DFT results

Calculations on rhombohedral SnSe in R3m with HSE06 yield a calculated smallest direct band-gap energy Eg,dir of 0.19 eV. In experiments on SnSe (orthorhombic layered Pmcn, Pnma), the smallest direct gap is 1.05 eV (300 K, polarised white-light reflection/transmission).
With perturbation theory (r²SCAN), we obtain for rhombohedral Bi₂TeS₂ in R3m an optical dielectric constant (AMSET input) of 15.0.
With r²SCAN+rVV10, we obtain for the (0001) face of trigonal Pt₂Os in P3̄m1 a work function of 5.44 eV.
With r²SCAN+rVV10, we obtain for tetragonal Ni₅SbTe₂ in I4/mmm a modulus of rigidity of 32 GPa and an elastic modulus of 79 GPa.